First-principles data

crystal & symmetry & system & method & remark & result & measured \\
\hline
TlAlI4 & P21/c & - & GW (G₀W₀@PBE) & - & calculated largest gap near EF 5.124 eV; calculated energy gap between occupied and unoccupied states 5.124 eV & - \\
CuH6N2Br & C2/c & Te dopant on a Br site, 16.7% Te & DD-r2SCANH & - & calculated largest gap near EF 2.265 eV; calculated energy gap between occupied and unoccupied states 2.016 eV; total magnetic moment per cell 1 μ_B; maximum local spin moment 0.249 μ_B & - \\
orthorhombic MgGeN2 & Pna21 & Ir dopant on a Ge site, 1 in 8 & r2SCAN50 & doubtful & calculated largest gap near EF 4.492 eV & MgGeN2 (Pna21): band gap 4.28 eV (film, optical transmittance) \\
tetragonal BaTiO3 & P4mm & S dopant on an O site (next to 1 Ti), 8.33% S & evGW0@r2SCAN & - & calculated largest gap near EF 3.598 eV; calculated energy gap between occupied and unoccupied states 3.598 eV & BaTiO3 (P4mm): band gap 3.2 eV (undoped) \\
gasparite-(La) (LaAsO4) & - & P dopant on an As site, 1 in 4 & DD-PBE0 & - & calculated largest gap near EF 7.536 eV; calculated energy gap between occupied and unoccupied states 7.536 eV & - \\
Ca2H3Br & P-3m1 & - & DD-r2SCANH & - & calculated largest gap near EF 3.542 eV; calculated energy gap between occupied and unoccupied states 3.542 eV & - \\
Ruddlesden-Popper Sr2TiO4 & I4/mmm & - & B3LYP & - & calculated largest gap near EF 3.768 eV; calculated energy gap between occupied and unoccupied states 3.768 eV & band gap 3.52 eV (powder, 295 K, diffuse reflectance) \\
Al2BP2As & P3m1 & Sb substituting for As (next to 4 Al), 1 in 8 & hybrid DFT (HSE06) & - & calculated largest gap near EF 0.761 eV; calculated energy gap between occupied and unoccupied states 0.761 eV & - \\
wurtzite-stannite Cu2ZnSiS4 & - & Fe dopant on a Cu site, 1 in 8 & r2SCAN+rVV10 & - & calculated largest gap near EF 0.786 eV; calculated energy gap between occupied and unoccupied states 0.786 eV & undoped Cu2ZnSiS4 (wurtz-stannite, Pmn21): band gap 2.97 eV (300 K, indirect) \\
HfAt4 & P-1 & neutral At-site vacancy (1-fold site), 30-atom cell & HISS & - & calculated largest gap near EF 1.565 eV; calculated energy gap between occupied and unoccupied states 1.565 eV; total magnetic moment per cell 1 μ_B; maximum local spin moment 0.349 μ_B & - \\
GaAl5P6 & P31m & In dopant on an Al site (site 1 of 2), 1 in 15 & PBEsol+D3 & - & calculated largest gap near EF 1.615 eV; calculated energy gap between occupied and unoccupied states 1.615 eV & - \\
Ga5As3Se3 & Pmm2 & Sn substituting for Ga (next to 3 As and 1 Se), 1 in 30 & r2SCAN+rVV10 & - & calculated largest gap near EF 0.792 eV; calculated energy gap between occupied and unoccupied states 0.000 eV & undoped Ga2.5As1.5Se1.5 (alloy, sphalerite, F-43m): band gap 1.6 eV (conductivity and Hall vs temperature) \\
CsMg3CdAs3 & Pmm2 & neutral Mg-on-Cd antisite defect, 32-atom cell & evGW0@PBEsol & - & calculated largest gap near EF 1.608 eV; calculated energy gap between occupied and unoccupied states 1.608 eV & - \\
3R-YCuO2 & - & In dopant on a Cu site, 1 in 13 & DFT-PBEsol & - & calculated largest gap near EF 1.290 eV; calculated energy gap between occupied and unoccupied states 1.290 eV & undoped YCuO2 (phase not stated): optical gap 3.5 eV \\
NaCaCoH6 & F-43m & - & LDA (VWN) & - & calculated largest gap near EF 1.791 eV; calculated energy gap between occupied and unoccupied states 1.791 eV & - \\
MgS & Pmmn & neutral S-site vacancy (site 1 of 2), 72-atom cell & DFT-PBEsol & - & calculated largest gap near EF 2.254 eV; calculated energy gap between occupied and unoccupied states 2.254 eV & - \\
SnSSe & - & 2D sheet & hybrid DFT (HSE06) & - & calculated largest gap near EF 1.889 eV; calculated energy gap between occupied and unoccupied states 1.889 eV & - \\
In6Ga2As5Sb3 & Cm & neutral Sb-on-As antisite defect (site 5 of 5), 32-atom cell & r2SCAN0 & - & calculated largest gap near EF 1.130 eV; calculated energy gap between occupied and unoccupied states 1.130 eV & - \\
AgNCO & R-3 & B dopant on a N site, 1 in 12 & B3LYP & - & calculated largest gap near EF 2.311 eV; calculated energy gap between occupied and unoccupied states 2.311 eV; total magnetic moment per cell 2 μ_B; maximum local spin moment 0.507 μ_B & - \\
beta-cristobalite SiO2 & I-42d & Bi substituting for Si, 12.5% Bi & MGGAC & - & calculated largest gap near EF 3.988 eV; calculated energy gap between occupied and unoccupied states 0.837 eV & undoped SiO2 (quartz, P3121): band gap 9.0 eV (approximate) \\
MgZn2S3 & Cm & - & DFT (LDA) & - & calculated largest gap near EF 2.458 eV; calculated energy gap between occupied and unoccupied states 2.458 eV & - \\
CsTaP2O8 & C2/m & neutral P interstitial, 48-atom cell & DD-RSH-CAM & doubtful & calculated largest gap near EF 3.960 eV & - \\
YScAlInN4 & P2/m & neutral Sc-site vacancy, 32-atom cell & DFT-PBEsol & doubtful: the moment doesn't fit the electron count, so bands are partly filled on this k-mesh & calculated largest gap near EF 1.409 eV; calculated energy gap between occupied and unoccupied states 0.000 eV & - \\
ScTeI & P3m1 & neutral Te-on-I antisite defect, 27-atom cell & DFT (LDA) & - & calculated largest gap near EF 1.007 eV; calculated energy gap between occupied and unoccupied states 0.000 eV & - \\